Computed values

Ga6AgSr (P4/mmm); HSE06; atomic volume: 20.6 Å³/atom
Li7KO4 (P-43m); HSE06; atomic volume: 9.9 Å³/atom
GaCu2BS4 (C2); r2SCAN; atomic volume: 16.3 Å³/atom
Mg4As2N (Fmmm); r2SCAN; atomic volume: 16.7 Å³/atom
CdKFBrCl (Pm); HSE06; atomic volume: 28.1 Å³/atom
Zn5Pd2Mg (C2/m); PET-MAD-S 1.6 (machine-learned potential); atomic volume: 15.0 Å³/atom
MoUC2 (Pnma); r2SCAN+D3(BJ)-ATM; atomic volume: 12.4 Å³/atom [experiment: volume 12.54 Å³/atom (diffraction)]
Ag2S (P212121); PET-OMAD-S (machine-learned potential); atomic volume: 17.4 Å³/atom [experiment: Ag2S (P21/c): volume 18.95 Å³/atom (diffraction)]
Sn2Ga2In3 (C2/m); r2SCAN; atomic volume: 24.4 Å³/atom
AuGa (P63/mmc); r2SCAN; atomic volume: 18.7 Å³/atom [experiment: AuGa (Pnma): volume 17.14 Å³/atom (diffraction)]
HgS (Pnma); PET-OMat-S+D3(BJ) (machine-learned potential); atomic volume: 24.4 Å³/atom [experiment: HgS (F-43m): volume 25.05 Å³/atom (diffraction)]
Al4Ni16NbTa3 (P-43m); PET-OMat-S (machine-learned potential); atomic volume: 12.4 Å³/atom